Simulation summary

Crystal  Symmetry  experiment  Method  Remark  Result
Na2MnF4  Pbam, #55  -  r2SCAN+U  -  volume 12.6 Å³/atom
EuSiF6  R-3m, #166  -  HSE  -  band gap by HSE06 4.68 eV
PmTeCl  P4/nmm  -  HSE  4f levels left out  calculated least direct gap 0.99 eV
KMnScSe3  Cmcm, #63  -  r2SCAN+rVV10  -  magnetic moment 0.00 μB/atom
Y(IO3)2Cl  R-3m, #166  -  r2SCANh  -  volume 19.3 Å³/atom
CaB2C2  I4/mcm  -  diffusion Monte Carlo on cohesion (with LDA's fixed nodes)  -  cohesive energy by diffusion Monte Carlo 6.23 eV per atom
In4As2Se3  Imm2, #44  -  r2SCAN+rVV10  -  density 5.37 g/cm³; energy above competing phases 16 meV/atom; cohesive energy 3.28 eV/atom
BePdF6  P-1, #2  -  r2SCAN+rVV10  -  bulk modulus 30 GPa
arsenic pentachloride (AsCl5)  Pmmn, #59  -  HSE  -  calculated band gap 2.64 eV
fluorite-type AuIn2  -  density 10.3 g/cm³  GGA-PBEsol  -  density 10.13 g/cm³; states at Fermi level 0.34 per eV per atom
YSn3  Amm2  -  r²SCAN  -  volume 27.0 Å³/atom
LaCr2SiN  Cmcm, #63  -  r²SCAN  -  largest atomic moment 2.23 μB; magnetisation 0.00 T; size of the spin polarisation at Fermi level 0.0 %; lead of parallel spins over the best other order -249.6 meV per magnetic atom
Sm2Mg3Os  P4/mmm, #123  -  the free ion's multiplets  -  free f ion's effective moment at 300 K 1.6 μB
YTi6Cl16  P-3m1, #164  -  r2SCAN+rVV10  -  density 3.14 g/cm³; energy above competing phases 44 meV/atom; cohesive energy 4.39 eV/atom; states at Fermi level 0.32 per eV per atom
eulytine (bismuth orthosilicate)  -  optical gap 4.35 eV (single crystal, transmission cut-off wavelength)  r²SCAN  -  calculated band gap 4.57 eV
cubic K3Bi  Fm-3m  -  r2SCAN+rVV10  -  magnetic moment 0.00 μB/atom